DFT results

formula & symmetry & functional & result & expt. \\
\hline
Co2MnSn & Fm-3m & MS2 & a-axis length 5.914 Å & a = 6 Å (L2_1 full Heusler) \\
InI & Cmcm & hybrid DFT (HSE06) & a-axis length 4.860 Å; b 12.977 Å; unit-cell parameter c 4.899 Å & a = 4.763, b = 12.781, c = 4.909 Å (diffraction, on the paper's own axes) \\
CsInCl3 & I4/m & rVV10 & a-axis length 16.964 Å; unit-cell parameter c 11.064 Å & - \\
HfAu3 & Pmmn & r2SCAN+rVV10 & a-axis length 4.802 Å; b 6.020 Å; unit-cell parameter c 4.900 Å & - \\
alpha-quartz-type GaAsO4 & P3121 & r2SCAN+rVV10 & a-axis length 4.929 Å; unit-cell parameter c 11.384 Å & a = 4.986, c = 11.375 Å (α-quartz structure, 173 K, diffraction) \\
Ba & Im-3m & r2SCAN0 & a-axis length 5.139 Å & a = 5.02 Å (bcc, 298 K) \\
monoclinic Ga2S3 & - & rVV10 & a-axis length 11.249 Å; b 6.478 Å; unit-cell parameter c 7.137 Å; lattice parameter β 121.06 deg & a = 11.121, b = 6.409, c = 7.012 Å (powder, synchrotron X-ray diffraction, on the paper's own axes) \\
EuVO4 & I41/amd & DFT (LDA) & a-axis length 7.145 Å; unit-cell parameter c 6.261 Å & a = 7.237, c = 6.367 Å (zircon) \\
Ta5Ge3 & I4/mcm & vdW-DF2 & a-axis length 6.799 Å; unit-cell parameter c 12.346 Å & a = 6.6, c = 12.01 Å (α, tetragonal) \\
chalcopyrite AgInSe2 & I-42d & optB88-vdW & a-axis length 6.191 Å; unit-cell parameter c 11.985 Å & a = 6.09, c = 11.67 Å (chalcopyrite) \\
TlAsS2 & P21/c & LAK & a-axis length 6.379 Å; b 11.731 Å; unit-cell parameter c 12.976 Å; lattice parameter β 104.91 deg & - \\
CdI2-type GeI2 & P-3m1 & DFT (r2SCAN) & a-axis length 4.269 Å; unit-cell parameter c 7.183 Å & a = 4.249, c = 6.833 Å (hexagonal, single crystal) \\
Zr2InC MAX phase & P63/mmc & BLYP & a-axis length 3.417 Å; unit-cell parameter c 15.225 Å & a = 3.34, c = 14.91 Å (MAX phase) \\
wurtzite-stannite Cu2CdGeS4 & Pmn21 & DFT-PBE & a-axis length 7.772 Å; b 6.616 Å; unit-cell parameter c 6.352 Å & a = 7.702, b = 6.549, c = 6.293 Å (orthorhombic wurtzite-like, diffraction, on the paper's own axes) \\
BaLa2ZnO5 & I4/mcm & r2SCAN0 & a-axis length 6.881 Å; unit-cell parameter c 11.539 Å & a = 6.91, c = 11.598 Å (tetragonal, x-ray powder Rietveld refinement) \\
PbHfO3 & Pbam & HSEsol & a-axis length 5.822 Å; b 11.653 Å; unit-cell parameter c 8.120 Å & a = 5.856, b = 11.729, c = 8.212 Å (100 K, diffraction, on the paper's own axes) \\